Simulation summary

## FeNiB in Fmmm, -1% equibiaxial strain in (010)
MACE-MPA-0 (machine-learned potential) results
V/N: 9 Å³ per atom

## Ga2SeS in R3m
PET-MAD-S 1.6+D3(BJ) (machine-learned potential) results
V/N: 23 Å³ per atom

## TiMoCN in P3m1, -0.5% uniaxial strain along [0001]
PBE results
V/N: 10 Å³ per atom

## WGe2 (tungsten digermanide) in I4/mmm, at p = 1.5 GPa
PBE results
V/N: 15 Å³ per atom

## Zr4SSe6Te in P3m1, -0.5% equibiaxial strain in (0001)
PBE+D3(BJ) results
V/N: 24 Å³ per atom

## TaHf2C3 in P-3m1
PBEsol results
V/N: 12 Å³ per atom

## SrCaF4 in R-3m
PBEsol results
V/N: 15 Å³ per atom

## La2Zr2O7 in Fd-3m
PBEsol results
V/N: 14 Å³ per atom
measured: volume 14.26 Å³/atom (diffraction)

## Ge3Si5 in Pm, uniaxial strain ε = -0.8% along [100]
PBE results
V/N: 22 Å³ per atom

## BaSrHf2O6 in P4/mmm, uniaxial strain ε = +2% along [110]
PBE results
V/N: 15 Å³ per atom

## GaAlBAs3 in P3m1, +1.6% equibiaxial strain in (0001)
LDA results
V/N: 20 Å³ per atom

## Ta3WC4 in P2/m
LDA results
V/N: 11 Å³ per atom

## LaLuTa2O8 in C2
MACE-MPA-0 (machine-learned potential) results
V/N: 13 Å³ per atom

## Ge2SiC in R3m, at p = 12 GPa
PBE results
V/N: 14 Å³ per atom

## tetragonal BaTiO3 in P4mm, -3% uniaxial strain along [001]
vdW-DF-C09 results
V/N: 13 Å³ per atom
measured: unstrained BaTiO3 (P4mm): volume 12.86 Å³/atom (diffraction)

## Co4InTl in P-6m2, at p = 6 GPa
LDA results
V/N: 13 Å³ per atom

## SiGe in P3m1, +2% uniaxial strain along [0001]
Tersoff (force field) results
V/N: 22 Å³ per atom

## Zn7SSe6 in Imm2
PBE+D3(BJ) results
V/N: 23 Å³ per atom

## zinc-blende magnesium telluride
r2SCAN results
V/N: 34 Å³ per atom
measured: MgTe (P63mc): volume 33.00 Å³/atom (diffraction)

## dyscrasite (Ag3Sb) in Pmm2, uniaxial strain ε = -1.6% along [100]
LDA results
V/N: 18 Å³ per atom
measured: unstrained Ag3Sb (Pmm2): volume 18.69 Å³/atom (diffraction)

## Zr2Ni in I4/mcm
optB88-vdW results
V/N: 18 Å³ per atom
measured: volume 18.32 Å³/atom (diffraction)

## Ag6InSn in Pmm2, +0.5% equibiaxial strain in (100)
LDA results
V/N: 18 Å³ per atom

## NiCdO4 in Imma, at p = 9 GPa
PET-OMAD-S (machine-learned potential) results
V/N: 12 Å³ per atom

## Ru2CoNiSi8 in C2/m
r2SCAN results
V/N: 14 Å³ per atom

## HfZrN2 in P3m1
PET-OMat-S (machine-learned potential) results
V/N: 12 Å³ per atom

## MnZnS2 in Cm
PET-OMat-S (machine-learned potential) results
V/N: 21 Å³ per atom

## Cs3AgO in P6_3/mmc
LDA results
V/N: 35 Å³ per atom

## Ba2TiSnO6 in P4/mmm
PBEsol results
V/N: 13 Å³ per atom

## Ga2AlP3 in P3m1
LDA results
V/N: 20 Å³ per atom

## Fe2Mn in I4/mmm, uniaxial strain ε = -1.5% along [110]
MEAM (force field) results
V/N: 12 Å³ per atom

## Pb5STe4 in I4/mmm, -0.75% biaxial strain in the (001) plane
PBE results
V/N: 33 Å³ per atom

## Ag3Zn3CdSn in Pmm2, -1.6% equibiaxial strain in (100)
MACE-MPA-0 (machine-learned potential) results
V/N: 19 Å³ per atom